W2Mo3, (100)-oriented slab, t_film ≈ 13 Å, surface ∥ parent {211}_cubic; DFT (PBEsol); density of states within about 0.2 eV of the Fermi energy: 0.745 states/eV per atom
InBAl2SbP3 (Pmm2, #25); DFT (PBEsol); energy relative to the composition-weighted average of InBAl2Sb4 and InBAl2P4 in their Pmm2 forms: -10.33 meV/atom
WMoN (R3m, #160); DFT (PBEsol); lattice parameter a: 2.872 Å; lattice constant c: 14.89 Å; mass density: 13.76 g/cc; average nearest-neighbour interatomic distance: 2.138 Å; shortest interatomic distance: 2.137 Å
PbSnTe2 (R-3m), (11-20) surface, 4.5 Å film; WC (remark: doubtful: it includes the strain energy of another functional's geometry); surface energy per unit area: 0.31 J m-2
Ni2B (I4/mcm, #140); SevenNet-0 (machine-learned potential); volume: 8.8 Å3/atom [measured: volume = 8.82 Å³/atom (diffraction)]
Y2CdSe4 (I4_1/amd, #141), sulfur substitutional on selenium, site fraction 1/16; HSE06@PBE; calculated largest Eg near the Fermi energy: 1.495 eV; calculated E_gap (HOMO-LUMO): 1.495 eV
α-PbF2 (Pnma), (010) surface, 7.8 Å film; rVV10; calculated min. direct gap: 4.236 eV [measured: bulk PbF2 (CaF2 type, Fm-3m): band gap = 5.0 eV (approximate)]
alpha-Sn; SevenNet-0 (machine-learned potential); Γ-point frequency of the computational cell's topmost phonon branch: 154.8 cm^-1
SrMg2 Laves phase; PBEsol+D3(BJ); density of states within about 0.4 eV of the Fermi energy: 0.776 states/eV per atom
GeSb2STe3 (R3m), sheet, 1 layer; HSE06 hybrid DFT; calculated min. direct gap: 0.736 eV
Co2Cu (P-3m1, #164); DFT (PBEsol) (remark: doubtful); density of states within about 0.2 eV of the Fermi energy: 0.753 states/eV per atom
alpha-CdSO4 (Pmn2_1, #31), (100)-oriented surface, 9.9 Å thick; PW91; valence band maximum below the vacuum level: 7.70 eV
ZrP2 (Pnma, #62); DFT-LDA (remark: doubtful: it includes the strain energy of another functional's geometry); E_form: -1.12 eV/atom
Bi2Te2S (R-3m), sheet, 3 layers; PBEsol+D3(BJ); CBM depth below vacuum: 4.67 eV
W2Se3S (Cm, #8), freestanding sheet, 2-layer; HSE06@PBE (remark: doubtful); valence band maximum below the vacuum level: 5.51 eV
Y6InAlN8 (C2/m, #12), neutral yttrium vacancy (site 3 of 3), pure-element reservoirs, 32-atom supercell; PET-OMat-S (machine-learned potential); formation energy E_f: 7.89 eV
WMoSi4 (C2/m, #12), (100)-oriented surface, 15.6 Å thick; DFT (PBEsol); density of states within about 0.2 eV of the Fermi energy: 0.306 states/eV per atom
Y2NiPtSb2 (P-4m2, #115); r²SCAN+rVV10; Debye temperature derived from elastic moduli: 308.6 K
layered hexagonal AlN, neutral interstitial nitrogen, Al-rich limit, 48-atom supercell; PET-OMat-S (machine-learned potential); formation energy E_f: 7.26 eV
CdHgZnTe3 (Imm2), (010) surface, 9.0 Å film; DFT-LDA; valence band maximum below the vacuum level: 5.23 eV
LiTaO3 (C2/m, #12); revPBE; volume: 12.9 Å3/atom [measured: LiTaO3 (R3c): volume = 10.57 Å³/atom (293 K, diffraction)]
HgIrO3 (Cmcm, #63); DFT (PBE) (remark: doubtful); density of states within about 0.4 eV of the Fermi energy: 0.627 states/eV per atom
CoNiCu (P3m1, #156), (11-20)-oriented surface, 4.9 Å thick; PET-OMat-S (machine-learned potential); surface energy per unit area: 2.17 J m-2
In4Te3 (R-3m, #166), neutral indium vacancy (next to 3 In and 3 Te), calculated in a cell of 28 atoms; DFT (PBEsol); density of states within about 0.4 eV of the Fermi energy: 0.421 states/eV per atom